formula, symmetry, case, observed, functional, remark, result
Mn1 Ru1 Sn1 Ti1, #216, -, -, MACE-MPA-0 (machine-learned potential), -, lowest zone-center optical phonon frequency (negative if imaginary) 200.0 cm-1
YCu4, I4/mmm, -, -, DFT (LDA), doubtful: it includes the strain energy of another functional's geometry, formation energy from the elements -0.1 eV atom⁻¹
Al2 Co1 Cu1 (110) surface, #225, 8.2 Å thick film, -, hybrid DFT (HSE06), -, density of states N(E) averaged over approximately EF ± 0.2 eV 0.357 states/eV per atom
Al2 O7 Si2 (010) surface, #12, 12.2 Å thick film, -, DFT (LDA), -, calculated band-gap energy 4.7 eV
La2 Li1 O6 Ta1 (11-20) surface, #148, 8.5 Å thick film, -, DFT (r2SCAN), "doubtful: the cells may differ in a second way, such as a distortion that only some of them made, so their differences needn't come from the stated change", calculated band-gap energy 4.1 eV
Cs2ScCoBr6, P-3m1, "neutral Cs interstitial, 30-atom cell, from the pure elements", -, DFT (PBEsol), -, formation enthalpy 1.1 eV
α-NaAlH₄, -, -, volume 11.92 Å³/atom (diffraction), r²SCAN+D3(BJ)-ATM, -, cell volume per atom 11 A^3/atom
Cu1 In2 S2 Se2, #5, "Se_Cu⁰, 35-atom supercell, referenced to the pure elements", -, r²SCAN+D3(BJ)-ATM, doubtful: it includes the strain energy of another functional's geometry, formation enthalpy 1.4 eV
Cr3Si-type Nb₃Rh, -, "Li_Nb, 1 out of 24", -, DFT (PBEsol), -, ΔE_sub 1.3 eV
Si1 Ti2, #140, "C_Si, 1 out of 8", -, BEEF-vdW, -, density of states N(E) averaged over approximately EF ± 0.4 eV 0.703 states/eV per atom
Ti5TaRu6, Immm, "(001) surface, 13.0 Å film", -, HISS, -, density of states N(E) averaged over approximately EF ± 0.2 eV 0.413 states/eV per atom
Y2HfO5, Cmcm, -, -, DFT (r2SCAN), -, lattice parameter a 4.085 Å; b 11.18 Å; unit cell dimension c 10.81 Å; crystal density 5.872 g/cm³; mean distance to the closest neighbouring atom 2.107 Å; shortest interatomic distance 2.010 Å
Ac1 Cu1 O6 Te1, #149, -, -, DFT (r2SCAN), -, formation energy from the elements -1.8 eV atom⁻¹
Mo3 S2 Te6 Ti1, #6, "vanadium at the Mo position (next to 2 S and 4 Te), 1 out of 6", -, SevenNet-0 (machine-learned potential), doubtful: it includes the strain energy of another functional's geometry, ΔE_sub 0.0 eV
Cd5 S2 Te4 Zn1, #6, "Znᵢ⁰, 24-atom supercell, referenced to the pure elements", -, MS1, doubtful: it includes the strain energy of another functional's geometry, formation enthalpy 2.0 eV
Cu2 Fe4 Ni1 Pt5, #139, -, -, EAM (force field), -, aggregate shear-wave velocity VS 1.590 km s⁻¹; Debye temperature ΘD from the average sound velocity 231.2 K
ordered Mg₀.₄Cd₀.₆S₀.₂Se₀.₈ (11-20) surface, #160, 6.3 Å thick film, -, PET-MAD-S 1.6 (machine-learned potential), -, surface energy σ 0.5 J/m^2
Ta3NbMo4, Im-3m, -, -, DFT (PBEsol), -, cell volume per atom 16 A^3/atom
Al6 Co1 Ni2 Ru3, #139, "Co_Ru⁰ (site 2 of 2), 24-atom host supercell", -, hybrid DFT (HSE06), -, density of states N(E) averaged over approximately EF ± 0.4 eV 0.207 states/eV per atom
Cu4 Ga2 Sc1 Zr1 (11-20) surface, #187, 4.2 Å thick film, -, BEEF-vdW, -, density of states N(E) averaged over approximately EF ± 0.2 eV 0.658 states/eV per atom
Pb2Sn3HgS6, P1, "neutral S-on-Sn antisite (site 1 of 3), 36-atom cell", -, hybrid DFT (HSE06), -, calculated largest energy gap near the Fermi level 0.708 eV; calculated energy gap between occupied and unoccupied states 0.708 eV
Ba2WAlO6, I4/mmm, "neutral O vacancy, 30-atom cell", -, hybrid DFT (HSE06), -, density of states N(E) averaged over approximately EF ± 0.4 eV 0.366 states/eV per atom
Au4 Rh1, -, "film with its surfaces parallel to the (101) planes, ~10 Å thick ({531} of the parent cubic lattice), outermost Au replaced by Cu", -, DFT (PBEsol), doubtful, density of states N(E) averaged over approximately EF ± 0.2 eV 0.842 states/eV per atom
Mn4 P2 Sc1 (100) surface, #136, 13.5 Å thick film, -, DFT (PBEsol), doubtful, density of states N(E) averaged over approximately EF ± 0.2 eV 0.860 states/eV per atom